Calculated properties

Task: estimate the HSE06@PBE result for neutral O_i in beta-Ga2O3 (30 atoms per supercell).
Answer: calculated largest spacing between adjacent energy levels near the Fermi level 3.941 eV and calculated highest occupied to lowest unoccupied eigenvalue gap 3.941 eV
Measurements on undoped Ga2O3 (C2/m) find a band gap of 4.9 eV (direct).

Q: What does PBE give for trigonal WMoS2Se2 in #156 (+1.5% biaxial strain in the (0001) plane)?
A: The calculated largest spacing between adjacent energy levels near the Fermi level is 0.605 eV and the calculated highest occupied to lowest unoccupied eigenvalue gap is 0.605 eV.
In the lab, WMoS2Se2 (alloy, P63/mmc) shows an optical gap of 1.74 eV (nanostructure, UV-Vis absorbance).

Task: estimate the HSE06@PBE result for H2CdO2 in P-3m1.
Answer: calculated largest spacing between adjacent energy levels near the Fermi level 3.216 eV and calculated highest occupied to lowest unoccupied eigenvalue gap 3.216 eV
In the lab, H2CdO2 (P-3m1) shows a band gap of 4.45 eV (nanostructure, 40 nm, optical absorption).

Task: estimate the PBE0@PBE result for neutral Al_Ga in CuPt-ordered Ga0.5Al0.5As (28 atoms per supercell).
Answer: calculated largest spacing between adjacent energy levels near the Fermi level 2.357 eV and calculated highest occupied to lowest unoccupied eigenvalue gap 2.357 eV

Q: What does r2SCAN give for a neutral S vacancy (4-fold site) in a sheet of TiS3 (32-atom cell)?
A: The calculated largest spacing between adjacent energy levels near the Fermi level is 0.690 eV and the calculated highest occupied to lowest unoccupied eigenvalue gap is 0.000 eV.

Q: What does SCAN give for cubic K2SiF6 in #225?
A: The calculated largest spacing between adjacent energy levels near the Fermi level is 8.558 eV and the calculated highest occupied to lowest unoccupied eigenvalue gap is 8.558 eV.
Experimentally, it has an optical gap of 9.6 eV (powder, 7.3 K, exciton peak in synchrotron VUV luminescence excitation spectrum).

Task: estimate the PBEsol result for GaAl5N6 in P3m1.
Answer: calculated largest spacing between adjacent energy levels near the Fermi level 3.418 eV and calculated highest occupied to lowest unoccupied eigenvalue gap 3.418 eV

Q: What does HSE06 give for a neutral O vacancy in Ba2ZrTiO6 in Fm-3m (40-atom cell)?
A: The calculated largest spacing between adjacent energy levels near the Fermi level is 2.153 eV, the calculated highest occupied to lowest unoccupied eigenvalue gap is 0.000 eV, the net μ_spin per cell is 2 μB and the maximum spin magnetic moment on a single atom is 0.167 μB.
In experiments on undoped Ba2ZrTiO6 (alloy, Pm-3m), the band gap is 3.3 eV (diffuse reflectance).

Task: estimate the HSE06@PBE result for neutral Al_In in rhombohedral InGa2AlO6 in #146 (40 atoms per supercell).
Answer: calculated largest spacing between adjacent energy levels near the Fermi level 4.023 eV and calculated highest occupied to lowest unoccupied eigenvalue gap 4.023 eV

Task: estimate the PBE result for neutral Cu_i in monoclinic ordered MgSe0.25Te0.75 in #8 (32 atoms per supercell) (remark: doubtful: the moment doesn't fit the electron count, so bands are partly filled on this k-mesh).
Answer: calculated largest spacing between adjacent energy levels near the Fermi level 1.016 eV and calculated highest occupied to lowest unoccupied eigenvalue gap 0.000 eV

Task: estimate the HSE06@PBE result for orthorhombic Sr2SnS4 in #40.
Answer: calculated largest spacing between adjacent energy levels near the Fermi level 3.551 eV and calculated highest occupied to lowest unoccupied eigenvalue gap 3.551 eV

Task: estimate the rev-vdW-DF2 result for Ta substituting for Mo in WMoTe4 in P-3m1 (1 in 6).
Answer: calculated largest spacing between adjacent energy levels near the Fermi level 0.592 eV and calculated highest occupied to lowest unoccupied eigenvalue gap 0.000 eV

Q: What does WC give for neutral Ge_Mg (site 1 of 2) in rhombohedral Mg2GeSiO6 in #146 (40 atoms per supercell)?
A: The calculated largest spacing between adjacent energy levels near the Fermi level is 2.515 eV and the calculated highest occupied to lowest unoccupied eigenvalue gap is 2.515 eV.

Task: estimate the PBEsol result for In_Al in gahnite (ZnAl2O4) (1 of 8 replaced).
Answer: calculated largest spacing between adjacent energy levels near the Fermi level 3.239 eV and calculated highest occupied to lowest unoccupied eigenvalue gap 3.239 eV

Q: What does PBEsol give for N substituting for O (site 2 of 2) in BaZrO3 in I4/mcm (8.33% N)?
A: The calculated largest spacing between adjacent energy levels near the Fermi level is 1.962 eV and the calculated highest occupied to lowest unoccupied eigenvalue gap is 0.000 eV.
When undoped BaZrO3 (Pm-3m) is measured, the band gap is 4.93 eV (powder, diffuse reflectance).

Q: What does B3LYP give for As_Se in tetragonal CdCr2Se4 in #141 (1 of 16 replaced) (remark: doubtful: the step to a band edge, which was taken from another method's bands, may not hold here)?
A: The calculated largest spacing between adjacent energy levels near the Fermi level is 0.627 eV and the calculated highest occupied to lowest unoccupied eigenvalue gap is 0.000 eV.
In experiments on undoped CdCr2Se4 (spinel, Fd-3m), the band gap is 1.3 eV (298 K, approximate).

Task: estimate the r2SCAN result for a two-dimensional crystal of GaSe.
Answer: calculated largest spacing between adjacent energy levels near the Fermi level 2.661 eV and calculated highest occupied to lowest unoccupied eigenvalue gap 2.661 eV

Q: What does PBE give for neutral Vac_O (4-fold site) in M'-YTaO4 (24 atoms per supercell)?
A: The calculated largest spacing between adjacent energy levels near the Fermi level is 2.276 eV and the calculated highest occupied to lowest unoccupied eigenvalue gap is 1.188 eV.
When YTaO4 (P2/c) is measured, the optical gap is 5.1 eV (at an unstated temperature, from absorption and luminescence, on a powder).

Task: estimate the HSE06@PBE result for monoclinic GeSi2N4 in #6.
Answer: calculated largest spacing between adjacent energy levels near the Fermi level 5.281 eV and calculated highest occupied to lowest unoccupied eigenvalue gap 5.281 eV

Task: estimate the r2SCAN+rVV10 result for Si substituting for Ge in Mg2TiGeO6 in R3 (1 in 4).
Answer: calculated largest spacing between adjacent energy levels near the Fermi level 3.787 eV and calculated highest occupied to lowest unoccupied eigenvalue gap 3.787 eV

Q: What does PBE0@PBE give for Ge substituting for Sn in 1T-SnSe2 in P-3m1 (1 in 9)?
A: The calculated largest spacing between adjacent energy levels near the Fermi level is 1.512 eV and the calculated highest occupied to lowest unoccupied eigenvalue gap is 1.512 eV.
Experiment gives undoped SnSe2 (1T layered hexagonal (trigonal), P-3m1) a band gap of 1.0 eV (optical absorption).

Q: What does TPSS give for tetragonal WO3 in #113?
A: The calculated largest spacing between adjacent energy levels near the Fermi level is 1.149 eV and the calculated highest occupied to lowest unoccupied eigenvalue gap is 1.149 eV.
When WO3 (phase not stated) is measured, the band gap is 2.8 eV (orthorhombic).

Q: What does PW91 give for cubic Ga3BAs4 in #215?
A: The calculated largest spacing between adjacent energy levels near the Fermi level is 0.520 eV and the calculated highest occupied to lowest unoccupied eigenvalue gap is 0.520 eV.

Q: What does HSE06 give for neutral H_i in trigonal ordered In0.5Al0.5N in #156 (36 atoms per supercell)?
A: The calculated largest spacing between adjacent energy levels near the Fermi level is 0.706 eV and the calculated highest occupied to lowest unoccupied eigenvalue gap is 0.000 eV.
Experiment gives In0.5Al0.5N (alloy, wurtzite, P63mc) an optical gap of 2.56 eV (film, sputtered on sapphire, degenerate n-type 10^20-10^21 cm-3, Burstein-Moss shifted).